DFT results

Ge₂SSe (#31)
functional: DFT (r2SCAN)
me*: 0.28 m_e

dolomite-type MgCdC₂O₆, -1.5% (0001) biaxial strain
functional: DFT-PBE
mean atomic volume: 10.6 Å³ per atom
measured: unstrained MgCdC2O6 (R-3): volume 10.30 Å³/atom (diffraction)

MoSSe (P-6m2)
functional: PBE+D3(BJ)
elastic constant C33: 64.45 GPa
elastic constant C44: 21.77 GPa
νH: 0.202

Cr₂NbMoN₄ (chromium niobium molybdenum nitride) (#156), +1% (0001) biaxial strain
functional: vdW-DF-C09
density of states N(E) averaged over approximately EF ± 0.2 eV: 0.494 states/eV per atom

zeta′-Ag₂Ga
functional: DFT-PBE
remark: doubtful
density of states N(E) averaged over approximately EF ± 0.2 eV: 0.298 states/eV per atom

LiLaVAs₂ (lithium lanthanum vanadium arsenide) (#47)
functional: DFT-PBEsol
mean atomic volume: 19.1 Å³ per atom

GeSi₅N₈ (#82), -3% (001) biaxial strain
functional: DFT-PBE
lattice strain perpendicular to the (001) planes: 3.280 %

hexagonal epsilon-NbN, P63/mmc starting geometry (form 1)
functional: DFT-PBE
density of states N(E) averaged over approximately EF ± 0.2 eV: 0.691 states/eV per atom

InGaSb₂ (indium gallium antimonide) (#156)
functional: DFT-PBE
mean atomic volume: 33.1 Å³ per atom

FeI₂ (iron iodide), two-dimensional (2D) nanosheet, ε_biax = -2.4% in plane
functional: DFT-PBE
density of states N(E) averaged over approximately EF ± 0.2 eV: 1.000 states/eV per atom
electron spin polarization in an energy window around EF: -99.43 %
largest single-site spin moment (m_max): 3.430 Bohr magnetons
ΔE vs. the undeformed cell: 7.252 meV atom⁻¹
mean in-plane 2D stress (positive = tensile): -1.110 N/m

NaLaAsI (P4/mmm)
functional: PET-OMat-S (machine-learned potential)
softest optical mode frequency at q = 0 (negative if unstable): -28.07 cm⁻¹

MgZnSi₂O₆ (#15)
functional: DFT-PBEsol
enthalpy of formation: -2.62 eV per atom

GaBN₂ (#160)
functional: DFT-PBEsol
mean atomic volume: 8.6 Å³ per atom

NaAgCl2 (P-3m1)
functional: DFT-PBEsol
mean atomic volume: 21.0 Å³ per atom

rutile SnO₂
functional: DFT (LDA)
reciprocal of the direction-averaged inverse hole effective mass: 1.373 m_e

Ba₄ZrTiSn₂O₁₂ (#139)
functional: DFT-PBEsol
remark: doubtful
reciprocal of the direction-averaged inverse hole effective mass: 1.219 m_e